formula & symmetry & observed & functional & volume per atom [A^3/atom] \\
\hline
magnesium vanadium oxide MgV7O8 & C2/m, #12 & - & r2SCAN & 9.7 \\
LiOH·2H2O & P4mm, #99 & - & r2SCAN+D4 & 8.3 \\
A15 Zr3Au & Pm-3n, #223 & volume 20.64 Å³/atom (diffraction) & PBEsol & 20.2 \\
RbGeBr3 & R3m, #160 & RbGeBr3 (Pna21): volume 34.80 Å³/atom (diffraction) & r2SCAN+rVV10 & 33.7 \\
PBrCl8 & Imm2, #44 & - & r2SCAN+D4 & 32.7 \\
Gd4AuO4N & P-3m1 & - & r2SCAN & 16.8 \\
Sn2TeS6 & P-31m, #162 & - & r2SCAN+rVV10 & 23.8 \\
manganese rhodium oxide MnRhO3 & Cc, #9 & - & r2SCAN+U & 10.4 \\
Si2ON2 & C2/c & Si2ON2 (Cmc21): volume 11.81 Å³/atom (diffraction) & r2SCAN+rVV10 & 12.5 \\
cesium lead manganese fluoride Cs2PbMnF6 & R-3m, #166 & - & r2SCAN+U & 19.1 \\
rubidium sulfide RbS & P63/mmc, #194 & RbS (R-3m): volume 39.38 Å³/atom (diffraction) & r2SCAN+rVV10 & 32.5 \\
NaTcO(AsO4) & C2/c, #15 & - & r2SCAN & 12.3 \\